Q: What does r²SCAN give for Sn substituting for Mo in Mo (Im-3m) (1 in 32)?
A: The length of lattice vector a is 3.163 Å, the average distance from the dopant site to its 8 nearest neighbors is 2.814 Å and the volume change per atom is 0.813 %.

Experimentally, bulk GeO2 (hexagonal, quartz type, P3121) has a band gap of 6.6 eV.
Task: estimate the HSE result for a (0001)-oriented surface of quartz-type GeO$_{2}$ (7.7 Å film).
Answer: theoretical bandgap energy 4.23 eV

Q: What does HSE give for an ultrathin sheet of GeSb$_{2}$Se$_{2}$Te$_{2}$ (R3m, no. 160) (1 layer)?
A: The theoretical minimum direct energy gap is 0.498 eV.

Task: estimate the GGA-PBEsol result for Li2TaO2 (P-3m1).
Answer: DOS within ~0.4 eV of E$_{F}$ 0.165 states/eV per atom

Task: estimate the GGA-PBEsol result for the (010) surface of gamma-TeO2 (P212121) (7.7 Å film) (remark: doubtful: it includes the strain energy of another functional's geometry).
Answer: surface energy γ 0.35 J/m^2

In the lab, GeBi2Te4 (R-3m) shows a band gap of 0.2 eV.
Q: What does vdW-DF-cx give for GeBi$_{2}$Te$_{4}$ (R$\bar{3}$m, no. 166)?
A: The theoretical minimum direct energy gap is 0.569 eV.

Experiment gives bulk PbF2 (Fm-3m) a band gap of 5.84 eV (298 K, reflectance).
Q: What does GGA-PBE give for a (010)-oriented surface of cotunnite-type PbF$_{2}$ (3.9 Å film)?
A: The theoretical bandgap energy is 4.56 eV.

Q: What does r²SCAN give for the (001) surface of Cu2S (P43212) (13.0 Å film)?
A: The surface energy γ is 0.54 J/m^2.

Task: estimate the GGA-PBEsol result for AlIn2GaN4 (Cm).
Answer: formation energy referenced to the Pm phases of In$_{3}$GaN$_{4}$ and Al$_{3}$GaN$_{4}$ 42.47 meV/atom

Q: What does GGA-PBE give for a P dopant on a Si site (site 6 of 13) in ordered Ge$_{0.1875}$Si$_{0.8125}$ (Cm, no. 8) (1 in 26)?
A: The length of lattice vector a is 25.37 Å, the cell length b is 3.907 Å, the c-axis lattice parameter is 6.754 Å, the average distance from the dopant site to its 4 nearest neighbors is 2.369 Å and the volume change per atom is -0.714 %.

Q: What does LDA give for MgCdHgZnTe$_{4}$ (I$\bar{4}$, no. 82)?
A: The ρ is 6.030 g/cm³, the mean nearest-neighbour distance is 2.672 Å, the length of lattice vector a is 6.306 Å, the c-axis lattice parameter is 12.64 Å, the mean bond length at the Cd site for 4-fold coordination is 2.776 Å and the mean bond length at the Hg site for 4-fold coordination is 2.803 Å.

Q: What does PET-OMat-S (machine-learned potential) give for Hf$_{2}$TaNb$_{2}$CN$_{4}$ (Cm, no. 8)?
A: The V/N is 11.4 Å^3/atom.

Task: estimate the GGA-PBEsol result for a (11$\bar{2}$0)-oriented surface of indium gallium sulfide InGaS$_{3}$ (R3c, no. 161) (9.5 Å film).
Answer: VBM depth below vacuum 6.48 eV

Q: What does PET-OMat-S+D3(BJ) (machine-learned potential) give for BiSb$_{3}$S$_{4}$Br$_{4}$ (Pm, no. 6)?
A: The V/N is 26.3 Å^3/atom.

Measurements on Gd2O3 (Ia-3) find a volume of 15.80 Å³/atom (293 K, diffraction).
Task: estimate the PET-OMat-S (machine-learned potential) result for hexagonal Gd$_{2}$O$_{3}$.
Answer: V/N 14.5 Å^3/atom

Q: What does GGA-PBEsol give for neutral As on the Ta site in TaNbAsP (Imm2, no. 44) (36-atom cell, from the pure elements)?
A: The E$_{form}$ is 3.70 eV.